compound  symmetry  system  method  remark  result  experiment
Hf3N2O3  #63  +0.75% [001] uniaxial strain  r2SCAN  -  CBM effective mass 0.93 m₀  -
calcite-type gallium borate  -  -1.2% isotropic strain within the (0001) plane  GLLB-SC  -  calculated smallest direct gap 6.988 eV  -
GeSiO4  #65  +2% (001) biaxial strain, out-of-plane dimension fixed  PBEsol  -  lowest optical-branch frequency at the BZ center (negative for an imaginary mode) 191.6 cm-1; mean high-frequency relative permittivity 3.988; long-wavelength index of refraction (isotropic average) 1.997  -
ZnNiPCl  I-4m2  at 1.5 GPa  PBE  -  calculated energy band gap 0.00 eV  -
Co  Fm-3m  -  PBEsol  -  a-axis length 3.479 Å; ρ_calc 9.294 g/cm^3; mean nearest-neighbor separation 2.460 Å  a = 3.554 Å (fcc, powder, in Co-W compact annealed at 800 C, X-ray diffraction), density = 8.8 g/cm³ (fcc, 298 K)
Cd4HgS5  Imm2  -  PBEsol  -  a-axis length 4.129 Å; unit-cell parameter b 20.63 Å; cell length c 5.830 Å; ρ_calc 5.422 g/cm^3; mean nearest-neighbor separation 2.524 Å; shortest S–X distance (X in the first shell) 2.520 Å  Cd4HgS5 (phase not stated): density = 5.492 g/cm³ (orthorhombic, calculated from X-ray cell)
ZrTi3Si8  C222  -  PBEsol  -  a-axis length 8.302 Å; unit-cell parameter b 8.634 Å; cell length c 4.841 Å; ρ_calc 4.398 g/cm^3; mean nearest-neighbor separation 2.544 Å; shortest Si–X distance (X in the first shell) 2.515 Å  -
MnFeSSe  #160  -1.2% isotropic strain within the (10-10) plane  vdW-DF  -  mean density of states in a window of roughly ±0.2 eV centred on E_F 0.452 states/eV per atom; average Fermi velocity 3.042 10⁵ m/s; spin polarization around the Fermi energy 53.44 %; maximum local spin moment 3.630 Bohr magnetons  -
yttrium tantalate  #115  under an applied pressure of 8 GPa  GW (G₀W₀@PBE)  -  calculated smallest direct gap 4.113 eV  YTaO4 (C2/c) at ambient pressure: band gap = 5.0 eV (transmittance)
ZrSn3S8  C2/m  -  r2SCAN+rVV10  doubtful: it includes the strain energy of another functional's geometry  heat of formation -0.88 eV per atom  -
PtWS2Se2  #12  -  rVV10  -  mean atomic volume 21.3 A^3/atom  -
anti-CdCl2-type caesium oxide  -  -  revPBE+D3(BJ)  -  lowest optical-branch frequency at the BZ center (negative for an imaginary mode) 51.43 cm-1  -
orthorhombic mercury(II) oxide  -  -  r2SCAN  -  calculated energy band gap 1.33 eV  band gap = 1.9 eV (powder)
V6GeSi  #200  uniaxially strained by +1% along [001], zero transverse strain  PET-OMat-S (machine-learned potential)  -  strain-induced change in total energy 0.905 meV per atom; longitudinal stress in uniaxial tension (+) or compression (−) 2.226 GPa  -
WCoP  #62  -  PBEsol  -  a-axis length 5.738 Å; unit-cell parameter b 3.711 Å; cell length c 6.684 Å; ρ_calc 12.78 g/cm^3; mean nearest-neighbor separation 2.236 Å; shortest Co–X distance (X in the first shell) 2.169 Å  -
Ge2Al2Te5  #164  -  rev-vdW-DF2  -  ρ_calc 5.687 g/cm^3; mean nearest-neighbor separation 2.859 Å; a-axis length 4.100 Å; cell length c 16.79 Å; average of the 6 shortest interatomic distances from the Al site 2.867 Å  -
InSc4N5  #71  -  PET-OMat-S+D3(BJ) (machine-learned potential)  -  lowest optical-branch frequency at the BZ center (negative for an imaginary mode) 124.5 cm-1  -
SiGe  #156  -  PBE  -  mean atomic volume 22.0 A^3/atom  -
SbSc3O6  R3  -  PBEsol  -  ρ_calc 4.763 g/cm^3; mean nearest-neighbor separation 2.089 Å; a-axis length 5.485 Å; cell length c 14.15 Å; average of the 6 shortest interatomic distances from the Sc site 2.127 Å  -
In3NPAs  Imm2  +4.5% shear strain between [010] and [001]  PBE  -  strain-induced change in total energy 5.580 meV per atom; τ_shear 1.687 GPa  -
CdZn3S2Te2  Cmm2  +2% biaxial strain in the (010) plane  PBEsol  -  strain-induced change in total energy 5.608 meV per atom; average of the two in-plane principal stresses (tension taken as positive) 1.957 GPa  -
α-quartz silica  -  under an applied pressure of 3 GPa  GLLB-SC  -  CBM effective mass 0.52 m₀  SiO2 (amorphous): electron mass = 0.5 m_e (film, tunnelling effective mass, thermally grown thin oxide, Fowler-Nordheim tunnelling)
SnInAg6  #123  -  PET-OMAD-S (machine-learned potential)  without LO-TO splitting  top zone-centre optical mode 160 cm-1  -
BST50  #44  +1.5% isotropic strain within the (001) plane  PBEsol  -  strain-induced change in total energy 5.938 meV per atom; average of the two in-plane principal stresses (tension taken as positive) 5.079 GPa  -